Within r2SCAN meta-GGA, intermetallic MnAl5 [I4/mcm] is found to have a largest spin moment within a sphere of 2.31 μB.
the yttrium iron iridium boride Y2Fe3Ir2B4 [Fmmm] was studied in r2SCAN meta-GGA, where its largest spin moment within a sphere equals 2.16 μB.
intermetallic Fe2Pt5Ga [Pbam] was studied in r2SCAN meta-GGA, where its largest spin moment within a sphere equals 3.47 μB and its best other order less best altermagnet equals -31 meV per magnetic atom.
intermetallic Y2CoCu3Ga4 [P-4m2] was studied in r2SCAN meta-GGA, where its largest spin moment within a sphere equals 1.56 μB.
Ba3Cr2O7 [P-1] was studied in r2SCAN+U, where its largest spin moment within a sphere equals 1.75 μB.
Within r2SCAN+U, Nb2NiO10Te2 [P-1] is found to have a largest spin moment within a sphere of 1.72 μB.
Within r2SCAN meta-GGA, Y2MnFeSi2 [P-4m2] is found to have a largest spin moment within a sphere of 3.33 μB.
Within r2SCAN meta-GGA, CPu2S [R-3m] is found to have a largest spin moment within a sphere of 4.34 μB.
MnGa2Se4 [I-42m] was studied in r2SCAN meta-GGA, where its largest spin moment within a sphere equals 4.27 μB. Experiment gives MnGa2Se4 (I-4) an ordered moment of 4.8 μB (for Mn, neutron powder diffraction at 4.2 and 3 K).
intermetallic Mn2Pd5Sn [Pbam] was studied in r2SCAN meta-GGA, where its largest spin moment within a sphere equals 4.24 μB and its best other order less best altermagnet equals -5.9 meV per magnetic atom.
Within r2SCAN meta-GGA, the lanthanum iron boride La3Fe7B2 [R-3m] is found to have a largest spin moment within a sphere of 2.72 μB.
AsFNi [P21] was studied in r2SCAN meta-GGA, where its largest spin moment within a sphere equals 1.15 μB.